Computed values

Task: estimate the LDA result for bismuth on the tellurium site in tetragonal AgAl2CuTe4 (I-4, no. 82) (1 in every 16 substituted).
Answer: calculated largest E_g near the Fermi energy 0.735 eV and calculated occupied-unoccupied gap 0.000 eV

Task: estimate the optB86b-vdW result for phosphorus on the oxygen site in GeMgO3 ilmenite (1 in every 24 substituted) (remark: doubtful).
Answer: calculated largest E_g near the Fermi energy 1.611 eV
When undoped GeMgO3 (Pbca) is measured, the optical gap is 5.68 eV (polycrystal, 295 K, diffuse reflectance).

Task: estimate the PBEsol result for Si substituting for Sb in K2TlSbCl6 (R3) (1 in 4).
Answer: length of lattice vector a 7.524 Å, c-axis length 19.26 Å, average of the 6 shortest interatomic distances from the doping site 2.376 Å and per-atom volume change ΔV/V_0 -3.946 %

Task: estimate the HSE12 result for a (100) film of V4Rh5 (about 8 Å thick ({110} on the underlying cubic axes)).
Answer: work function 4.27 eV

Q: What does LDA give for a (10-11) film of PtAg (about 9 Å thick ({20-21} on the underlying hexagonal axes), with Cu for the outermost Ag)?
A: The electronic DOS in a window of about ±0.2 eV centered on the Fermi energy is 0.816 states/eV per atom.

Task: estimate the PBEsol result for rhombohedral AlCoCu5 (R3m, no. 160).
Answer: electronic DOS in a window of about ±0.2 eV centered on the Fermi energy 0.524 states/eV per atom, degree of spin polarisation around E_F -37.35 % and largest local spin magnetic moment μ_spin 1.579 μ_B

Q: What does r2SCAN give for arsenic on the tin site (site 1 of 2) in tetragonal InLa12Sn3 (P4/mmm, no. 123) (1 in every 6 substituted)?
A: The energy of substitution is -0.34 eV.

Q: What does MACE-MPA-0 (machine-learned potential) give for orthorhombic Na2PtSe2 (100) (Cmc21, no. 36) (5.6 Å slab)?
A: The surface energy is 0.88 J/m2.

Q: What does PBEsol give for a neutral gold-on-sulfur antisite (site 3 of 4) in triclinic AsAuS4 (P-1, no. 2) (36-atom cell, μ_i = μ_i(pure element)) (remark: doubtful: it includes the strain energy of another functional's geometry)?
A: The ΔE_f is 1.16 eV.

Task: estimate the PBEsol result for the neutral indium vacancy in hexagonal GaInN2Sc4 (P-6m2, no. 187) (supercell size: 32 atoms).
Answer: electronic DOS in a window of about ±0.4 eV centered on the Fermi energy 0.568 states/eV per atom

Q: What does rVV10 give for the neutral fluorine vacancy (next to 1 V) in monoclinic F8Ge2V (C2/m, no. 12) (supercell size: 33 atoms)?
A: The total magnetization of the cell is 4 μ_B and the largest local spin magnetic moment μ_spin is 1.093 μ_B.

Q: What does HSE06 give for half-Heusler AsCdNa?
A: The volume per atom is 23.5 A^3/atom.
When AsCdNa (Pnma) is measured, the volume is 22.71 Å³/atom (diffraction).

Q: What does HSE06 give for trigonal Bi2Hf3P2Ti (11-20) (P3m1, no. 156) (9.4 Å slab)?
A: The work function is 4.19 eV.

Task: estimate the HSE06 result for the neutral palladium vacancy (site 3 of 5) in tetragonal AuPd14Zr (P4/mmm, no. 123) (supercell size: 32 atoms).
Answer: electronic DOS in a window of about ±0.4 eV centered on the Fermi energy 0.840 states/eV per atom

Task: estimate the PET-MAD-S 1.6 (machine-learned potential) result for orthorhombic CuPd3Ta6 (Amm2, no. 38).
Answer: aggregate shear-wave velocity V_S 1.828 km s⁻¹ and Debye characteristic temperature from elastic data 241.3 K

Task: estimate the HSE06 result for monoclinic Ge3Se4Sn2Te (010) (Cm, no. 8) (8.2 Å slab).
Answer: conduction band minimum below the vacuum level 3.79 eV

Task: estimate the rSCAN result for tetragonal AlAs3B2 (100) (I-4m2, no. 119) (5.3 Å slab).
Answer: work function 5.11 eV

Q: What does SevenNet-0 (machine-learned potential) give for rhombohedral AlNaO6Sn2 (R3, no. 146)?
A: The G_H is 70.82 GPa, the Young's modulus E in the Hill approximation is 182.2 GPa, the second-order elastic constant C11 is 247.8 GPa, the second-order elastic constant C12 is 112.7 GPa, the second-order elastic constant C13 is 84.61 GPa and the second-order elastic constant C33 is 227.2 GPa.

Q: What does r²SCAN+D3(BJ) give for Sb substituting for Se (site 4 of 5) in HfPt3Se5Te3 (P3m1) (1 in 15)?
A: The electronic DOS in a window of about ±0.4 eV centered on the Fermi energy is 0.266 states/eV per atom.

Q: What does HISS give for rhombohedral Mg4PtSi2 (11-20) (R-3m, no. 166) (6.6 Å slab)?
A: The calculated band-gap energy is 0.00 eV.

Task: estimate the PBEsol result for bismuth on the tellurium site (site 2 of 7) in monoclinic CdHg6Te7 (Cm, no. 8) (1 in every 21 substituted).
Answer: energy of substitution 1.22 eV

Q: What does PBEsol give for molybdenum on the platinum site in L12 Ni3Pt (1 in every 8 substituted)?
A: The energy of substitution is 0.06 eV.

Q: What does HSE06 give for tetragonal KP2Rh2 (I4/mmm, no. 139)?
A: The calculated band-gap energy is 0.00 eV.

Task: estimate the GAM result for tetragonal Fe3Mn (110) (P4/mmm, no. 123) (5.9 Å slab) (remark: doubtful: the cells may be in different spin or electronic states, so their differences needn't come from the stated change).
Answer: work function 4.43 eV